Simulation summary

In2ClI (P4/mmm, no. 123) was studied in DFT (PBE), where its volume equals 40 Å³ per atom. silver tungsten oxide (Fd-3m, no. 227) was studied in SevenNet-l3i5 (machine-learned potential), where its volume equals 15 Å³ per atom. ZrSnTe4 (P3m1, no. 156) was studied in rev-vdW-DF2, where its volume equals 32 Å³ per atom. Li2PtGa (F-43m, no. 216) (+3% biaxial strain parallel to (110)) was studied in SevenNet-l3i5 (machine-learned potential), where its volume equals 14 Å³ per atom. In experiments on unstrained Li2PtGa (F-43m), the volume is 13.97 Å³/atom (diffraction). HfTiBN (R3m, no. 160) (-1% biaxial strain parallel to (0001)) was studied in DFT (PBE), where its volume equals 12 Å³ per atom. Within PET-OMat-S (machine-learned potential), InGaNAs (Pmm2, no. 25) is found to have a volume of 19 Å³ per atom. Within r2SCAN+D3(BJ), K2Hg3Pb2S8 (C2, no. 5) is found to have a volume of 28 Å³ per atom. Ag2In (Cm, no. 8) (+1.2% biaxial strain parallel to (001)) was studied in DFT (r2SCAN), where its volume equals 19 Å³ per atom. Within DFT (PBE), LiPt7 (Fm-3m, no. 225) (+0.8% strain applied along the [110] axis) is found to have a volume of 15 Å³ per atom. As measured, unstrained LiPt7 (Fm-3m) has a volume of 14.41 Å³/atom (diffraction). Within DFT (PBE), rhombohedral caesium germanium bromide is found to have a volume of 38 Å³ per atom. Sn2GeSi7 (Cm, no. 8) was studied in DFT (PBE), where its volume equals 23 Å³ per atom. TaPb2CGe2 (P3m1) was studied in DFT (PBEsol), where its volume equals 22 Å³ per atom. Within LAK, LaPd3B (Pm-3m) (at 4 GPa) is found to have a volume of 17 Å³ per atom. Experimentally, LaPd3B (Pm-3m) at ambient pressure has a volume of 15.13 Å³/atom (diffraction). Within PET-OMAD-S+D3(BJ) (machine-learned potential), Ta3NbO10 (Pm, no. 6) is found to have a volume of 14 Å³ per atom. lutetium orthoniobate (P-4m2, no. 115) was studied in DFT (PBEsol), where its volume equals 11 Å³ per atom. Within DFT (PBEsol), PbAl2ZrO6 (P4/mmm, no. 123) is found to have a volume of 10 Å³ per atom. Within DFT (PBE), Li2SrTa2S7 (I4/mmm) (at 4 GPa) is found to have a volume of 19 Å³ per atom. Within MACE-MPA-0 (machine-learned potential), rock-salt gallium(III) nitride (Fm-3m, no. 225) is found to have a volume of 10 Å³ per atom. Experimentally, GaN (P63mc) has a volume of 11.52 Å³/atom (diffraction). Within DFT (PBE), SiO2 (Pna21) (-1.5% uniaxial strain along [001]) is found to have a volume of 15 Å³ per atom. Experiment gives unstrained SiO2 (P3221) a volume of 12.56 Å³/atom (diffraction). corundum-type Mg4Ta2O9 (+3% biaxial strain parallel to (11-20)) was studied in DFT (r2SCAN), where its volume equals 11 Å³ per atom. Experiment gives unstrained Mg4Ta2O9 (P-3c1) a volume of 10.82 Å³/atom (diffraction). Hg2BrI (I4mm) was studied in DFT (r2SCAN), where its volume equals 35 Å³ per atom. ReMoS2Se2 (R3m, no. 160) was studied in PBE+D3(BJ), where its volume equals 18 Å³ per atom. Within DFT (PBE), TaNbP2 (Imm2, no. 44) is found to have a volume of 16 Å³ per atom. Mo4SSe3Te4 (P3m1, no. 156) (+0.8% biaxial strain parallel to (0001)) was studied in PBE+D3(BJ), where its volume equals 22 Å³ per atom. Mg2SnSiO6 (R3, no. 146) was studied in DFT (PBEsol), where its volume equals 10 Å³ per atom. Within PET-MAD-S 1.6 (machine-learned potential), HfZr3O8 (C2/m, no. 12) is found to have a volume of 11 Å³ per atom. Cd2SSe (P4/mmm) was studied in DFT (PBEsol), where its volume equals 21 Å³ per atom. Within PET-MAD-S 1.6 (machine-learned potential), RbRu2Ge2 (Fddd, no. 70) (-1% biaxial strain parallel to (100)) is found to have a volume of 22 Å³ per atom. Ga3PAs2 (P3m1, no. 156) was studied in DFT (PBEsol), where its volume equals 22 Å³ per atom. Within SevenNet-l3i5 (machine-learned potential), skutterudite NiAs3 is found to have a volume of 18 Å³ per atom. Hf2TiS3Se3 (Cm, no. 8) was studied in rev-vdW-DF2, where its volume equals 22 Å³ per atom. TmFe2Co4Sn6 (Immm, no. 71) was studied in DFT (PBE), where its volume equals 17 Å³ per atom.